## AlSiSe3 (P-31m)
r2SCAN+rVV10 results
net magnetization: 0.0 μ_B/atom

## Rh5W (Cmcm)
DFT-r2SCAN results
mass density: 13.85 g/cm^3
formation energy ΔE_cp relative to the most competing phases: 18 meV per atom
cohesive energy (E_coh): 6.05 eV per atom
density of states at the Fermi level: 0.99 per eV per atom

## BHf3N2 (Cmcm)
linear response in r2SCAN results
λ: 0.55

## Mg3SSe2 (P-3m1), temperature: 300
r2SCAN+rVV10 results
lattice thermal conductivity along [001] at room temperature obtained by solving the BTE with r2SCAN force constants: 5.13 W/(m K)

## MgSc4Zn5 (P4/mmm)
DFT-r2SCAN results
shear modulus: 46 GPa
Young's modulus: 115 GPa

## Na3O4V (Pmn2_1)
r2SCANh results
static dielectric constant κ: 5

## Ni2Si (I4/mmm)
DFT-r2SCAN results
atomic volume: 12 A^3/atom
experiment: Ni2Si (P63/mmc): volume = 10.51 Å³/atom (diffraction)

## S5Sn2Tl2 (C2/c)
DFT-HSE06 results
theoretical E_g (direct): 2.20 eV
experiment: band gap = 1.17 eV